{"formula": "C", "sg": "Fmmm", "case": "sheet, 4 layers", "xc": "vdW-DF2", "cleaving energy [J/m^2]": 0.4}
{"formula": "Mo₂Se₃Te", "sg": "P3m1, no. 156", "case": "neutral point defect Teᵢ, supercell of 24 atoms", "experiment": "Mo2Se3Te (alloy, P63/mmc): optical gap 1.42 eV (1 layer, photoluminescence peak)", "xc": "HSE06", "remark": "doubtful: the cells may differ in a second way, such as a distortion that only some of them made, so their differences needn't come from the stated change", "calculated widest gap in the density of states around EF [eV]": 0.203, "calculated energy gap between occupied and unoccupied states [eV]": 0.203}
{"formula": "NaCu₄SO₃", "sg": "P3m1, no. 156", "xc": "PBEsol", "formation energy per atom [eV/atom]": -0.5}
{"formula": "ZrP2", "sg": "Pnma", "case": "(010) surface, 3.5 Å film", "xc": "optB88-vdW", "work function [eV]": 4.4}
{"formula": "TaNbAsP", "sg": "Pc, no. 7", "xc": "MACE-MPA-0 (machine-learned potential)", "atomic volume [A^3/atom]": 17}
{"formula": "ilmenite-type ZnSnO3", "sg": "R-3", "experiment": "a = 5.284, c = 14.091 Å (ilmenite, powder X-ray diffraction)", "xc": "PBEsol", "D_calc [g cm⁻³]": 6.776, "nearest-neighbor distance averaged over all atoms [Å]": 2.030, "unit cell dimension a [Å]": 5.302, "unit-cell edge length c [Å]": 14.02, "average distance d_avg from Zn to the 6 nearest atoms [Å]": 2.153}
{"formula": "ZrMoCN", "sg": "P3m1, no. 156", "xc": "PET-OMat-S (machine-learned potential)", "B0 [GPa]": 261}
{"formula": "low quartz (SiO₂)", "experiment": "formation enthalpy -910.94 kJ/mol, or -3.1471 eV/atom (alpha, 298 K)", "xc": "r2SCAN", "remark": "doubtful: it includes the strain energy of another functional's geometry", "formation energy per atom [eV/atom]": -3.1}
{"formula": "HfZr2N3", "sg": "P-3m1", "case": "neutral Hf vacancy, 24-atom cell", "xc": "WC", "remark": "doubtful", "density of states within about 0.4 eV of the Fermi energy [states/eV per atom]": 0.256}
{"formula": "GdGaO₃", "sg": "R3c, no. 161", "xc": "LDA", "direction-averaged hole mass mh (harmonic mean) [m_e]": 1.904, "maximum spin magnetic moment on a single atom [μ_B]": 6.789}
{"formula": "MoWSe₄", "sg": "P6̄m2, no. 187", "case": "neutral point defect Seᵢ, supercell of 24 atoms", "experiment": "Mo0.5W0.5Se2 (monolayer, P63/mmc): optical gap 1.57 eV (monolayer, 300 K, photoluminescence)", "xc": "HSE06@PBE", "remark": "doubtful: the cells may differ in a second way, such as a distortion that only some of them made, so their differences needn't come from the stated change", "calculated widest gap in the density of states around EF [eV]": 0.802, "calculated energy gap between occupied and unoccupied states [eV]": 0.802}
{"formula": "BiSbMnFeO₆", "sg": "R3, no. 146", "xc": "PET-OMat-S (machine-learned potential)", "atomic volume [A^3/atom]": 13}
{"formula": "matlockite-type LaOCl", "case": "(100) slab, film 6.1 angstroms in thickness", "xc": "PBE", "remark": "doubtful: it includes the strain energy of another functional's geometry", "surface energy [J/m^2]": 0.8}
{"formula": "NaBeAs", "sg": "P6₃/mmc, no. 194", "case": "(112̄0) slab, film 3.8 angstroms in thickness", "xc": "HSEsol", "calculated bandgap energy [eV]": 2.3}
{"formula": "γ-MoC", "case": "(112̄0) slab, film 5.8 angstroms in thickness", "xc": "PBE", "surface energy [J/m^2]": 3.3}
{"formula": "Sn₂SiGe₃", "sg": "P3m1, no. 156", "xc": "PBEsol", "B0 [GPa]": 60}
{"formula": "orthorhombic Co₂Si", "case": "(100) slab, film 9.8 angstroms in thickness", "xc": "PBE", "nearest-neighbor distance averaged over all atoms [Å]": 2.303, "distance between the top and bottom atomic planes of the slab [Å]": 8.905, "shortest nearest-neighbor distance [Å]": 2.244}
{"formula": "BaSrTiSnO6", "sg": "F-43m", "xc": "rigid-ion Morse (force field)", "atomic volume [A^3/atom]": 13}
{"formula": "BaMg₁₄Ga", "sg": "Amm2, no. 38", "case": "point defect Sn_Mg (site 2 of 7), 1.79% Sn-doped", "xc": "PBE", "density of states within about 0.4 eV of the Fermi energy [states/eV per atom]": 0.476}
{"formula": "ZrAsBr", "sg": "P3m1", "case": "sheet, 3 layers", "xc": "PBE+D3(BJ)", "remark": "doubtful", "direction-averaged hole mass mh (harmonic mean) [m_e]": 0.891}
{"formula": "TiPtSi₂", "sg": "Pmn2₁, no. 31", "case": "(100) slab, film 6.0 angstroms in thickness", "xc": "LDA", "work function [eV]": 4.8}
{"formula": "WMoN2", "sg": "Imm2", "case": "(100) surface, 7.1 Å film", "xc": "LDA", "density of states within about 0.2 eV of the Fermi energy [states/eV per atom]": 0.647}
{"formula": "Pb2SSe", "sg": "P4/mmm", "case": "(110) surface, 12.0 Å film", "xc": "PW91", "remark": "doubtful: it includes the strain energy of another functional's geometry", "surface energy [J/m^2]": 0.1}
{"formula": "Ta₂NbC₃", "sg": "P3̄m1, no. 164", "case": "neutral point defect V_C (next to 3 Nb and 3 Ta), supercell of 24 atoms", "xc": "PBE", "density of states within about 0.4 eV of the Fermi energy [states/eV per atom]": 0.355}